Simulation summary

| crystal | symmetry | case | method | V$_{PBEsol}$ [Å³ per atom] | E$_f$ (PBEsol) [eV/atom] | experimental value |
|---|---|---|---|---|---|---|
| AgF$_6$NaTi | P$\bar{3}$1c, no. 163 | compare: mixture | DFT (PBEsol) | 14.43 | -2.732 | - |
| rock-salt LaTe | - | compare: elements | DFT (PBEsol) | 32.62 | -1.602 | volume 33.22 Å³/atom (diffraction), formation enthalpy -279.2 kJ/mol (298 K, Knudsen effusion mass spectrometry) |